Simulation summary

HSE03 gives a (1 0 0)-oriented HfO4W surface in P2_1 (9.8 Å slab) an electron affinity χ of 4.26 eV. DFT-PBEsol gives the (100) surface of ZrO2 in P42/nmc (3.6 Å film) an electron affinity χ of 2.70 eV. When ZrO2 (phase not stated) is measured, the electron affinity is 2.07 eV. HSEsol predicts that a sheet of Hf4S4TeSe3 (remark: doubtful) has an electron affinity χ of 4.83 eV. rev-vdW-DF2 gives a (1 1 0)-oriented Si surface (17.4 Å thick hydrogen-passivated film) an electron affinity χ of 3.72 eV. r2SCAN+D3(BJ)-ATM gives a (1 1 0)-oriented antifluorite Rb2Se surface (23.0 Å slab) an electron affinity χ of 1.49 eV. DFT (LDA) predicts that a 2D form of GeSSeSn in Pmc2_1 (2-layer stack) (remark: doubtful) has an electron affinity χ of 4.34 eV. DFT-HSE06 gives the (10-10) surface of wurtzite InSb in P63mc (4.0 Å film) an electron affinity χ of 3.43 eV. Experimentally, InSb (F-43m) has an electron affinity of 4.59 eV (300 K). DFT-PBEsol gives a (11-20)-oriented AsGa3PSb surface in P3m1 (6.1 Å slab) an electron affinity χ of 4.85 eV. WC predicts that a (0 1 0)-oriented BiGe2SbTe5 surface in Cm (9.1 Å slab) has an electron affinity χ of 4.36 eV. PBE+D3 predicts that a (1 1 1)-oriented cubic Na2S surface (15.1 Å slab) has an electron affinity χ of 1.14 eV. HSEsol gives a (1 1 0)-oriented O4SiTh surface in I4_1/amd (10.1 Å slab) an electron affinity χ of 2.34 eV. DFT-r2SCAN gives a (0 1 0)-oriented NbO5V surface in Cm (9.2 Å slab) an electron affinity χ of 4.93 eV. DFT-PBE predicts that the (11-20) surface of GaAlNAs in R3m (3.5 Å film) has an electron affinity χ of 3.27 eV. DFT-r2SCAN gives the (110) surface of Cd2SSe in P4/mmm (8.3 Å film) an electron affinity χ of 5.17 eV. DFT-PBEsol gives a 2D form of GeS2 an electron affinity χ of 4.17 eV. DFT-r2SCAN predicts that a (11-20)-oriented S2TlY surface in R-3m (7.9 Å slab) has an electron affinity χ of 2.79 eV. RPBE+D3 gives a (10-10)-oriented wurtzite MgSe surface (18.3 Å slab) an electron affinity χ of 3.56 eV. revTPSS predicts that a (0001)-oriented O3Rh2 surface in R-3c (9.4 Å slab) has an electron affinity χ of 4.35 eV. DFT (LDA) predicts that a (0 0 1)-oriented K2NiF4-type Ba2O4Zr surface (20.2 Å slab) has an electron affinity χ of 1.21 eV. DFT-PBE predicts that a 2D form of Mo2SSeTe2 (remark: doubtful) has an electron affinity χ of 4.51 eV. PBE0@PBE gives a (0 1 0)-oriented Ge5SSeTe3 surface in Cm (6.2 Å slab) an electron affinity χ of 3.82 eV. HSE06@PBE predicts that a 2D form of Br4Nb2S3Se in Cm (1 layer thick) has an electron affinity χ of 3.61 eV. DFT-PBEsol predicts that a (11-20)-oriented As3Ga2In3Sb2 surface in R3m (6.5 Å slab) has an electron affinity χ of 4.61 eV. DFT-HSE06 gives the (100) surface of CuIn2PS2 in I-4m2 (4.0 Å film) an electron affinity χ of 3.83 eV. DFT-PBE predicts that a (0 1 0)-oriented γ-AlH3 surface (3.7 Å slab) has an electron affinity χ of 2.94 eV. DFT (LDA) predicts that a (1 0 0)-oriented ordered InP0.4Sb0.6 surface in Imm2 (4.4 Å slab) has an electron affinity χ of 3.89 eV. HSE06@PBE predicts that a (1 1 0)-oriented ordered CsBr0.5I0.5 surface in P4/mmm (12.4 Å slab) has an electron affinity χ of 1.24 eV. HSE06@PBE predicts that a 2D form of InSe in R3m (2-layer stack) has an electron affinity χ of 4.32 eV. When InSe (layered, R3m) is measured, the electron affinity is 4.45 eV (few layers). HSE06@PBE gives a (0 0 1)-oriented Na4S4Sn surface in P-42_1c (14.0 Å slab) an electron affinity χ of 3.64 eV. DFT (LDA) predicts that the (11-20) surface of CaZn2Sb2 in P-3m1 (8.8 Å film) has an electron affinity χ of 3.25 eV. revTPSS gives a (11-20)-oriented Al4As2PSb surface in R3m (8.2 Å slab) an electron affinity χ of 4.25 eV. r2SCAN+D3(BJ) gives a 2D form of GaS in R3m (2-layer stack) an electron affinity χ of 3.83 eV.